As measured, BaTiO3 (P4mm) has a band gap of 3.3 eV. LDA predicts that tetragonal BaTiO3 in P4mm has a calculated band-gap energy of 1.77 eV.
LDA predicts that Ti2Ga in P63/mmc, hexagonal (at a pressure of 2.5 GPa) has a lowest optical phonon frequency at Γ (imaginary shown as negative) of 109.8 cm^-1.
LDA predicts that MgLiSn in F-43m has a calculated band-gap energy of 0.00 eV.
PBEsol predicts that Pt5NiSi3 in Amm2, orthorhombic (-3% (001) biaxial strain, out-of-plane dimension fixed) has an electronic density of states near the Fermi level (within about 0.2 eV) of 0.202 states/eV per atom, a strain energy of 41.24 meV per atom and a ⟨σ∥⟩ (tension positive) of -17.17 GPa.
r2SCAN predicts that CoNiGeSi in Pmc21, orthorhombic has an average volume per atom of 12.4 Å³/atom.
As measured, unstrained Co0.5Pd0.5 (alloy, Fm-3m) has an ordered moment of 1.97 μB (for Co, magnetic diffuse neutron scattering). PBEsol predicts that CoPd in P3m1, trigonal (uniaxial strain ∥ [1-100]: -0.75%) has an electronic density of states near the Fermi level (within about 0.2 eV) of 0.931 states/eV per atom, a spin polarisation in the vicinity of the Fermi level of -66.62 %, a maximum atom-resolved spin moment of 1.936 μB, a strain energy of 0.586 meV per atom and an applied uniaxial stress (σ > 0 for tension) of -1.959 GPa.
PBE predicts that simple cubic Bi in Pm-3m, cubic has an electronic density of states near the Fermi level (within about 0.2 eV) of 0.592 states/eV per atom.
MACE-MPA-0 (machine-learned potential) gives ordered RuGe0.5Si0.5 in Pmn21, orthorhombic (under biaxial strain of -0.5% in the (001) plane) an average volume per atom of 14.3 Å³/atom.
SCAN gives ordered In0.625Al0.375N in C2/m, monoclinic (under biaxial strain of +1% in the (010) plane) an electron band mass of 0.16 m₀.
PBE+D3(BJ) gives BiSbTe3 in Pmc21 a longest Sb–X distance (X = first-shell neighbor) of 3.252 Å.
EAM (force field) predicts that V in Im-3m, cubic (under biaxial strain of +1% in the (110) plane) has a strain energy of 1.717 meV per atom and a ⟨σ∥⟩ (tension positive) of 1.958 GPa.
When Si (Fd-3m) is measured, the volume is 20.02 Å³/atom (298 K, diffraction). LDA predicts that diamond cubic Si in Fd-3m has an average volume per atom of 19.7 Å³/atom.
As measured, unstrained V5B2Si (I4/mcm) has a volume of 11.38 Å³/atom (diffraction). r2SCAN predicts that V5B2Si in I4/mcm (+1.2% uniaxial strain along [100]) has an average volume per atom of 11.2 Å³/atom.
Experiment gives VIr (P4/mmm) a volume of 14.00 Å³/atom (diffraction). PET-OMat-S (machine-learned potential) gives L10 VIr an average volume per atom of 13.9 Å³/atom.
PBE gives InAu2Sb2 in I4/mmm, tetragonal a density of 9.363 g/cm³, a mean NN distance of 2.977 Å, a cell parameter a of 4.677 Å, a c-axis lattice parameter of 12.20 Å and a mean In-site bond distance (CN = 16) of 3.733 Å.
r2SCAN predicts that ZrNbRu2Si2 in Pm, monoclinic (under biaxial strain of -1% in the (010) plane) has a cell parameter a of 6.484 Å, a cell parameter along the b axis of 3.807 Å, a c-axis lattice parameter of 11.07 Å, a density of 8.066 g/cm³, a mean NN distance of 2.532 Å and a smallest first-neighbour distance of silicon of 2.429 Å.
LAK gives Sc2S2Se in P-3m1, trigonal a calculated minimum direct energy gap of 1.894 eV.
Experiment gives HfSi (Pnma) a = 6.889, b = 3.772, c = 5.223 Å (diffraction, on the paper's own axes). Experiment gives unstrained HfSi (FeB type, Pnma) a density of 10.27 g/cm³. PBEsol predicts that FeB-type HfSi (under biaxial strain of +1.5% in the (001) plane) has a cell parameter a of 6.941 Å, a cell parameter along the b axis of 3.823 Å, a c-axis lattice parameter of 5.171 Å, a density of 10.00 g/cm³, a mean NN distance of 2.582 Å and a smallest first-neighbour distance of silicon of 2.479 Å.
r2SCAN predicts that SnWO5 in Cc, monoclinic (remark: doubtful) has an electron band mass of 1.41 m₀.
PBEsol gives NP-LaPtSn an electronic density of states near the Fermi level (within about 0.4 eV) of 0.614 states/eV per atom.
PBE predicts that SrTaNb2C6 in Cm (-1.2% biaxial strain in the (010) plane) has a cell parameter a of 6.832 Å, a cell parameter along the b axis of 11.67 Å, a c-axis lattice parameter of 3.316 Å, a density of 6.965 g/cm³, a mean NN distance of 1.728 Å and a smallest first-neighbour distance of strontium of 2.701 Å.
PBE predicts that CdZnSSe in Cm, monoclinic (under biaxial strain of +1.5% in the (010) plane) has a cell parameter a of 15.50 Å, a cell parameter along the b axis of 4.049 Å, a c-axis lattice parameter of 9.992 Å, a density of 4.759 g/cm³, a mean NN distance of 2.460 Å and a smallest first-neighbour distance of cadmium of 2.560 Å.
MACE-MPA-0 (machine-learned potential) predicts that Na2InCrO4 in C2/m, monoclinic has an arithmetic mean of the Voigt and Reuss shear moduli of 62.51 GPa, an E_VRH of 154.7 GPa, a polycrystalline Poisson's ratio ν (Hill average) of 0.238, a longitudinal sound speed in the polycrystalline material of 6.141 km/s, a shear sound speed (polycrystalline) of 3.602 km/s and a θD from the mean sound velocity of 520.4 K.
B3LYP gives MgSnS2 in P-6m2 a calculated band-gap energy of 0.81 eV.
MS2 gives Pb2SnI6 in P3m1 a hole effective mass (harmonic mean over directions) of 1.249 m₀.
PBE predicts that Pb2SbNbO6 in P4/mmm has a calculated band-gap energy of 0.00 eV.
In the lab, AgCuS (Cmcm) at ambient pressure shows a volume of 18.00 Å³/atom (diffraction). PBEsol gives AgCuS in Cmcm, orthorhombic (at a pressure of 20 GPa) an average volume per atom of 13.1 Å³/atom.
PBE+D3(BJ) predicts that HfZrCl8 in P2 (+1.5% biaxial strain in the (001) plane) has a cell parameter a of 6.286 Å, a cell parameter along the b axis of 7.505 Å, a c-axis lattice parameter of 6.305 Å, a density of 3.271 g/cm³, a mean NN distance of 2.389 Å and a smallest first-neighbour distance of zirconium of 2.324 Å.
PBEsol predicts that Si5C3 in P-43m, cubic (at the lattice parameters of Ge5C3) (remark: without LO-TO splitting) has a highest optical phonon frequency at Γ of 584 cm^-1.
LDA gives AuIn2Bi2 in I4mm, tetragonal an enthalpy of formation of 0.02 eV/atom.
PBE gives Ba2PbSn3O9 in P4/mmm, tetragonal (uniaxial strain ∥ [100]: +3%) (remark: doubtful) a hole effective mass (harmonic mean over directions) of 1.163 m₀.
PBEsol gives HfAu2 in I4/mmm, tetragonal an electronic density of states near the Fermi level (within about 0.2 eV) of 0.478 states/eV per atom and a Fermi velocity averaged over the Fermi surface of 3.096 10⁵ m/s.